{"formula": "SrMg3PbN4", "sg": "P1", "case": "Cm order with 46% unlike pairs", "xc": "HSE06", "average volume per atom [Å³ per atom]": 14.6}
{"formula": "K2In2O2TeS", "sg": "Pmm2", "xc": "PBEsol", "average volume per atom [Å³ per atom]": 26.2}
{"formula": "C₂₂H₁₇N", "sg": "C2", "case": "at 1 gigapascals", "xc": "r²SCAN+D3(BJ)", "average volume per atom [Å³ per atom]": 8.7, "measured": "C22H17N (C2) at ambient pressure: volume = 9.67 Å³/atom (133 K, diffraction)"}
{"formula": "ZrSnPt₂Se₈ (zirconium tin platinum selenide)", "sg": "P1", "case": "+1% biaxial strain parallel to (001)", "xc": "r²SCAN+rVV10", "average volume per atom [Å³ per atom]": 24.4}
{"formula": "barium chromate (BaCrO₄)", "sg": "I4₁/a", "xc": "r2SCAN", "average volume per atom [Å³ per atom]": 15.7, "measured": "BaCrO4 (Pnma): volume = 15.38 Å³/atom (diffraction)"}
{"formula": "carbon diselenide (CSe₂)", "sg": "P3̄m1", "xc": "r²SCAN+rVV10", "average volume per atom [Å³ per atom]": 16.8}
{"formula": "Ta₂Re intermetallic", "sg": "I4/mmm", "xc": "r²SCAN+rVV10", "average volume per atom [Å³ per atom]": 16.6}
{"formula": "CsScHgF₆ (cesium scandium mercury fluoride)", "sg": "P312", "xc": "r2SCAN", "average volume per atom [Å³ per atom]": 21.0}
{"formula": "NbSn₂Al₃Ca₃O₁₄", "sg": "P321", "xc": "MACE-MPA-0 (machine-learned potential)", "average volume per atom [Å³ per atom]": 13.3}
{"formula": "Al2B4As3PSb2", "sg": "Cm", "case": "+3% uniaxial strain along [010]", "xc": "r2SCAN", "average volume per atom [Å³ per atom]": 18.2}
{"formula": "AuHgS (gold mercury sulfide)", "sg": "Cmcm", "xc": "optPBE-vdW", "average volume per atom [Å³ per atom]": 26.5}
{"formula": "Ti₆Ge₂Si", "sg": "P6̄2m", "xc": "PET-MAD-S 1.6 (machine-learned potential)", "average volume per atom [Å³ per atom]": 16.1}
{"formula": "HfLaSbO₆", "sg": "P312", "case": "+1% biaxial strain parallel to (112̄0)", "xc": "PBEsol", "average volume per atom [Å³ per atom]": 14.4}
{"formula": "Nb3WS6", "sg": "R3", "xc": "PBEsol", "average volume per atom [Å³ per atom]": 17.2}
{"formula": "CaNiSi3", "sg": "Cmmm", "xc": "TM", "average volume per atom [Å³ per atom]": 16.3}
{"formula": "trititanium aluminide (Ti₃Al)", "sg": "Pm3̄n", "xc": "r²SCAN+SOC", "average volume per atom [Å³ per atom]": 16.7, "measured": "Ti3Al (P63/mmc): volume = 16.72 Å³/atom (300 K, diffraction)"}